{"formula": "La3Zn2Sn2", "sg": "Immm", "xc": "vdW-DF", "mean density of states in a window of roughly ±0.2 eV centred on E_F [states/eV per atom]": 0.856}
{"formula": "Ru3Co2", "sg": "I4/mmm", "case": "-1.2% uniaxial strain along [001]", "xc": "DFT-PBEsol", "mean density of states in a window of roughly ±0.2 eV centred on E_F [states/eV per atom]": 1.317, "degree of spin polarisation around E_F [%]": -7.85, "largest single-site spin moment (m_max) [μ_B]": 1.198, "magnetocrystalline anisotropy energy (positive for an easy axis) [meV atom⁻¹]": -0.051, "magnetocrystalline anisotropy constant K (K > 0 for an easy axis) [MJ/m³]": -0.673, "orbital magnetic moment of the most magnetic element [μ_B]": 0.048}
{"formula": "Cu6In2SnSb", "sg": "Pmm2", "case": "on the lattice of Ni6In2SnSb", "xc": "DFT-PBEsol", "mean density of states in a window of roughly ±0.2 eV centred on E_F [states/eV per atom]": 0.284}
{"formula": "In4NAs2Sb", "sg": "R3m", "case": "-3% uniaxial strain along [0001], other dimensions held", "xc": "TASK", "mean density of states in a window of roughly ±0.2 eV centred on E_F [states/eV per atom]": 0.093}
{"formula": "Hf3Ta2AlC2", "sg": "P3m1", "xc": "SCAN", "mean density of states in a window of roughly ±0.2 eV centred on E_F [states/eV per atom]": 0.562}
{"formula": "PdNb2S6", "sg": "C2/m", "xc": "rVV10", "mean density of states in a window of roughly ±0.2 eV centred on E_F [states/eV per atom]": 0.173}
{"formula": "Zr2STe3", "sg": "Pm", "case": "on the lattice of Ti2STe3", "xc": "vdW-DF", "mean density of states in a window of roughly ±0.2 eV centred on E_F [states/eV per atom]": 0.309}
{"formula": "BaIrIn2", "sg": "Cmcm", "case": "at 1 GPa", "xc": "OFR2", "mean density of states in a window of roughly ±0.2 eV centred on E_F [states/eV per atom]": 0.492}
{"formula": "As4Te3", "sg": "R-3m", "case": "-1.6% biaxial strain in the (0001) plane", "xc": "hybrid DFT (HSE06)", "remark": "doubtful", "mean density of states in a window of roughly ±0.2 eV centred on E_F [states/eV per atom]": 0.098}
{"formula": "Cr3AlB4", "sg": "Pmmm", "xc": "DFT (r2SCAN)", "mean density of states in a window of roughly ±0.2 eV centred on E_F [states/eV per atom]": 0.409}
{"formula": "La6In2N", "sg": "Fm-3m", "xc": "TM", "mean density of states in a window of roughly ±0.2 eV centred on E_F [states/eV per atom]": 0.907}
{"formula": "MnRh2In", "sg": "P4/mmm", "case": "+1% biaxial strain in the (001) plane", "xc": "optB86b-vdW", "mean density of states in a window of roughly ±0.2 eV centred on E_F [states/eV per atom]": 0.716, "average v_F [10⁵ m/s]": 2.290, "degree of spin polarisation around E_F [%]": 69.47, "largest single-site spin moment (m_max) [μ_B]": 3.545, "strain energy [meV atom⁻¹]": 2.087, "average of the two in-plane principal stresses (tension taken as positive) [GPa]": 2.103}
{"formula": "B2 CoGa", "case": "+0.75% biaxial strain in the (111) plane", "xc": "hybrid DFT (HSE06)", "mean density of states in a window of roughly ±0.2 eV centred on E_F [states/eV per atom]": 0.273, "average v_F [10⁵ m/s]": 3.671, "strain energy [meV atom⁻¹]": 1.464, "average of the two in-plane principal stresses (tension taken as positive) [GPa]": 2.724}
{"formula": "ZrAgAl", "sg": "P-62m", "xc": "DFT (LDA)", "mean density of states in a window of roughly ±0.2 eV centred on E_F [states/eV per atom]": 0.420}
{"formula": "Pd5Ag", "sg": "C2/m", "case": "-1% biaxial strain in the (001) plane", "xc": "DFT (LDA)", "mean density of states in a window of roughly ±0.2 eV centred on E_F [states/eV per atom]": 1.617, "strain energy [meV atom⁻¹]": 3.148, "average of the two in-plane principal stresses (tension taken as positive) [GPa]": -3.705}
{"formula": "HfAuCuIn", "sg": "F-43m", "case": "on the lattice of HfPdCuIn", "xc": "MS2", "mean density of states in a window of roughly ±0.2 eV centred on E_F [states/eV per atom]": 0.323}
{"formula": "RhBi2", "sg": "C2/m", "xc": "hybrid DFT (HSE06)", "mean density of states in a window of roughly ±0.2 eV centred on E_F [states/eV per atom]": 0.426}
{"formula": "PtAuF4", "sg": "C2/m", "xc": "WC", "mean density of states in a window of roughly ±0.2 eV centred on E_F [states/eV per atom]": 0.864}
{"formula": "Mo2NiPt", "sg": "Pmm2", "case": "at 6 GPa", "xc": "TM", "mean density of states in a window of roughly ±0.2 eV centred on E_F [states/eV per atom]": 0.785, "average v_F [10⁵ m/s]": 3.384}
{"formula": "Pd4Cu3Ge", "sg": "I4/mmm", "case": "+2.4% biaxial strain in the (001) plane", "xc": "DFT (r2SCAN)", "mean density of states in a window of roughly ±0.2 eV centred on E_F [states/eV per atom]": 0.315, "strain energy [meV atom⁻¹]": 8.620, "average of the two in-plane principal stresses (tension taken as positive) [GPa]": 4.421}
{"formula": "Mn3Fe2Co2", "sg": "R3m", "case": "+1% biaxial strain in the (0001) plane, other dimensions held", "xc": "DFT (r2SCAN)", "mean density of states in a window of roughly ±0.2 eV centred on E_F [states/eV per atom]": 1.457, "strain energy [meV atom⁻¹]": 4.810, "average of the two in-plane principal stresses (tension taken as positive) [GPa]": 7.340}
{"formula": "HfZr4Zn5", "sg": "P4/mmm", "case": "-1.6% uniaxial strain along [100]", "xc": "DFT-PBEsol", "mean density of states in a window of roughly ±0.2 eV centred on E_F [states/eV per atom]": 0.275, "strain energy [meV atom⁻¹]": 1.135, "tension-positive uniaxial stress [GPa]": -1.271}
{"formula": "B4N2PAs", "sg": "Cm", "xc": "GFN1-xTB (tight binding)", "remark": "doubtful: it relaxed to a cell whose proportions differ from the given one's by over 8%", "mean density of states in a window of roughly ±0.2 eV centred on E_F [states/eV per atom]": 0.111}
{"formula": "AgCu2ZrSe4", "sg": "I-42m", "xc": "DFT-PBEsol", "mean density of states in a window of roughly ±0.2 eV centred on E_F [states/eV per atom]": 0.765}
{"formula": "Ta5AgIn4", "sg": "P4/mmm", "xc": "hybrid DFT (HSE06)", "mean density of states in a window of roughly ±0.2 eV centred on E_F [states/eV per atom]": 0.358}
{"formula": "CdGa2", "sg": "I4/mmm", "xc": "DFT-PBEsol", "mean density of states in a window of roughly ±0.2 eV centred on E_F [states/eV per atom]": 0.370, "average v_F [10⁵ m/s]": 12.60}
{"formula": "V3Ag", "sg": "Pm-3m", "xc": "PBEsol+SOC", "mean density of states in a window of roughly ±0.2 eV centred on E_F [states/eV per atom]": 1.685, "average v_F [10⁵ m/s]": 2.338}
{"formula": "anti-CdI2-type Ti2O", "xc": "WC", "mean density of states in a window of roughly ±0.2 eV centred on E_F [states/eV per atom]": 0.354, "average v_F [10⁵ m/s]": 3.851}
{"formula": "BaMgZn2", "sg": "R3m", "case": "+1% uniaxial strain along [0001]", "xc": "DFT (r2SCAN)", "mean density of states in a window of roughly ±0.2 eV centred on E_F [states/eV per atom]": 0.701, "average v_F [10⁵ m/s]": 4.169, "strain energy [meV atom⁻¹]": 0.422, "tension-positive uniaxial stress [GPa]": 0.457}
{"formula": "SiCP2", "sg": "Pmn21", "xc": "PBEsol+D3(BJ)", "mean density of states in a window of roughly ±0.2 eV centred on E_F [states/eV per atom]": 0.081}
{"formula": "VPd3", "sg": "P63/mmc", "xc": "DFT-PBEsol", "mean density of states in a window of roughly ±0.2 eV centred on E_F [states/eV per atom]": 0.834, "degree of spin polarisation around E_F [%]": 52.29, "polycrystalline shear modulus in the Voigt-Reuss-Hill approximation [GPa]": 76.34, "modulus of elasticity (Hill average) [GPa]": 204.8, "elastic stiffness c11 [GPa]": 343.2, "elastic stiffness c12 [GPa]": 155.5, "measured": "VPd3 (I4/mmm): shear modulus = 75.5 GPa (ultrasonic sound velocities at 10 MHz)"}
{"formula": "InRhCo2C", "sg": "P4/mmm", "case": "on the lattice of MgRhCo2C", "xc": "mBEEF", "mean density of states in a window of roughly ±0.2 eV centred on E_F [states/eV per atom]": 0.373, "degree of spin polarisation around E_F [%]": 13.99, "largest single-site spin moment (m_max) [μ_B]": 1.177}